Computed values

Calculations on the barium strontium lithium phosphide BaSrLi2P2 (P-3m1) with LDA yield an effective mass of electrons of 0.41 m_0.

With r2SCAN, we obtain for BiLa6S6Sb (Cm) a ⟨d_NN⟩ (S site, 4-fold coordination) of 2.878 Å.

Calculations on Li2CuPS4 (Pc) (on the lattice of Li2CuSbS4) with HSE06 yield a computed E_g of 3.3 eV.

With HSE06, we obtain for K2GaH5 (P4/mmm) a computed min. direct gap of 2.510 eV, a Hill-averaged shear modulus G_H of 14.29 GPa, a VRH-averaged elastic modulus E of 34.85 GPa, an elastic stiffness constant C11 of 42.60 GPa, an elastic stiffness constant C12 of 1.56 GPa and an elastic stiffness constant C13 of 11.06 GPa.

With LDA, we obtain for C7H6N4S (P-1) a V/N of 10 Å³ per atom. In the lab, it shows a volume of 11.13 Å³/atom (100 K, diffraction).

Calculations on the tantalum cobalt germanide TaCo4Ge5 (P4/mmm) with WC yield a DOS within ~0.2 eV of E_F of 0.786 states/eV per atom, a degree of spin polarisation around E_F of -44.35 % and a maximum atom-resolved spin moment of 0.717 μ_B.

With r2SCAN, we obtain for the barium calcium lanthanum nitride Ba3CaLa2N4 (Pm) (P = 1.5 GPa) a longest center-to-vertex distance in the La coordination polyhedron of 2.688 Å and a ΔV/V of -4.523 %.

Calculations on CuLi5O2Te (P4/mmm) with MACE-MPA-0 (machine-learned potential) yield a V/N of 15 Å³ per atom.

Calculations on the Ir-Au compound Ir4Au5 (I4/mmm) (fixed Ir4Pd5 cell) with r2SCAN yield a DOS within ~0.2 eV of E_F of 0.671 states/eV per atom.

With rVV10, we obtain for ReS2Se2Sn (P-3m1) (remark: without LO-TO splitting) a top zone-centre optical mode of 330 cm-1.

Calculations on the lead molybdenum oxide PbMoO4 (I41/a) (P = 16 GPa) with r2SCAN yield a V/N of 13 Å³ per atom. When PbMoO4 (I41/a) at ambient pressure is measured, the volume is 14.88 Å³/atom (diffraction).

Calculations on the indium vanadium oxide InVO4 (I41/a) (under +1.5% shear between [100] and [001]) with r2SCAN yield a computed E_g of 2.0 eV.

With PBEsol, we obtain for the yttrium gold antimonide Y4Au3Sb (I4/mmm) (fixed Ca4Au3Sb cell) a DOS within ~0.2 eV of E_F of 0.863 states/eV per atom.

With MACE-MPA-0 (machine-learned potential), we obtain for Y6Al2O (Fm-3m) a formation enthalpy of -0.8 eV/atom.

With DSH, we obtain for FGeSr (R-3m) (under +4.5% shear between [1-100] and [11-20]) a computed E_g of 1.1 eV.

With r2SCAN, we obtain for the Ru-Co-Cu compound RuCo5Cu2 (Immm) (under +4.5% shear between [001] and [100]) a mean nearest-neighbor separation of 2.504 Å, a minimum distance from Ru to its nearest neighbors of 2.504 Å and a longest center-to-vertex distance in the Ru coordination polyhedron of 2.585 Å.

Calculations on the Mn-Fe-Co compound Mn3Fe4Co (P2/m) (P = 5 GPa) with PBEsol yield a V/N of 11 Å³ per atom.

With LDA, we obtain for the silver indium sulfide AgInS2 (P3m1) a V/N of 24 Å³ per atom. In experiments on AgInS2 (R-3m), the volume is 19.76 Å³/atom (diffraction).

With DSH, we obtain for GeO12Si3Zn4 (P-1) (P = 2.5 GPa) a computed min. direct gap of 6.614 eV.

With HSE06, we obtain for the Ir-Ni-Cu compound IrNi6Cu (P4/mmm) a computed E_g of 0.0 eV.

With r2SCAN, we obtain for BiLa4Mg4O2Sb3 (Amm2) a Debye temperature from elastic constants of 295.3 K.

With PBEsol, we obtain for Ta3Pd (Cmcm) a bulk modulus B of 214 GPa.

Calculations on the magnesium mercury telluride MgHg5Te6 (P3m1) (uniaxial strain ∥ [11-20]: +1%) with r2SCAN yield a V/N of 35 Å³ per atom.

Calculations on orthorhombic AlKO2 (biaxial ε_∥ = -0.8%, (001) plane) with r2SCAN+rVV10 yield a computed min. direct gap of 4.995 eV.